Calculated properties

compound, symmetry, case, theory, result, observed
zinc thiogallate (ZnGa2S4), No. 164, (20-21) surface plane, DFT (r2SCAN), surface energy 0.11 J/m2, -
MgBeSe2, No. 33, -, r2SCAN+rVV10, volume 21.2 Å³/atom, -
(101)-oriented Co3NiAlSi3 surface, No. 1, nonmagnetic calculation, DFT (r2SCAN), surface energy 2.06 J/m2, -
PtSnSe3, No. 62, -, rev-vdW-DF2, density 7.84 g/cm³; energy above competing phases 44 meV/atom; states at Fermi level 0.15 per eV per atom, -
CaMgGe2, Cmmm, -, DFT (r2SCAN), net moment 0.00 μB/atom, -
Ta2Os3In, No. 164, -, DFT (r2SCAN), density 18.03 g/cm³; energy above competing phases 112 meV/atom; cohesive energy 7.28 eV/atom; states at Fermi level 0.85 per eV per atom, -
NiMoN2, R3m, -, DFT (r2SCAN), bulk modulus 287 GPa, -
SrYSnSb3, P4mm, -, DFT (r2SCAN), volume 29.8 Å³/atom, -
orthorhombic copper germanate, No. 51, -, r2SCAN+U, density 5.07 g/cm³; energy above competing phases 19 meV/atom, density 5.11 g/cm³
B5C2, No. 15, -, hybrid DFT (HSE06), calculated band gap 3.95 eV, -
TiNi5Ge, No. 107, -, DFT (r2SCAN), volume 11.5 Å³/atom, -
Cr2NbO6, No. 4, -, r2SCAN+U, density 5.09 g/cm³; energy above competing phases 11 meV/atom; states at Fermi level 0.25 per eV per atom, -
CuMnVSe4, No. 6, -, r2SCAN+rVV10, net moment 0.72 μB/atom, -
Na8LiV4Mn3H24, Pm-3m, -, r2SCAN+rVV10, net moment 0.50 μB/atom, -
MnScThO5, Pbam, -, r2SCAN+U, energy of formation -3.34 eV/atom, -
Cu3Sn, No. 63, -, DFT (r2SCAN), volume 14.0 Å³/atom, "volume 14.29 Å³/atom (293 K, diffraction)"
BaAuGaSe3, Fdd2, -, r2SCAN+rVV10, density 6.35 g/cm³; energy above competing phases 14 meV/atom; cohesive energy 4.01 eV/atom, -
(11-20)-oriented CuPt-type Ga2SbAs surface, -, -, r2SCAN+rVV10, ionization energy 4.84 eV, -
P2SeS4, No. 82, -, DFT (r2SCAN), shear modulus 10 GPa; Young's modulus 25 GPa, -
TlSb, F-43m, -, r2SCAN+rVV10, volume 36.8 Å³/atom, TlSb (Pm-3m): volume 28.76 Å³/atom (diffraction)
HTT La2NiO4, -, -, DFT (r2SCAN), shear modulus 77.3 GPa; Young's modulus 200 GPa, -
Ti2Si2O7, No. 12, "double counting: following, bands: r2scan, kelvin: 600", r2SCAN+DMFT at 600 K, "magnetic ions' share of the states at the poorer edge of the gap by DMFT, taken as 0 if there is no gap or a wide band sets it 92 %", -
Mg3SbN, No. 194, -, hybrid DFT (HSE06), calculated least direct gap 2.14 eV; calculated band gap with spin-orbit coupling 1.50 eV, "Mg3SbN (Pm-3m): smallest direct gap 1.3 eV (film, 295 K, optical absorption onset)"
(10-10)-oriented Ba4BiFe5O13 surface, No. 186, -, DFT (r2SCAN), surface energy 1.06 J/m2, -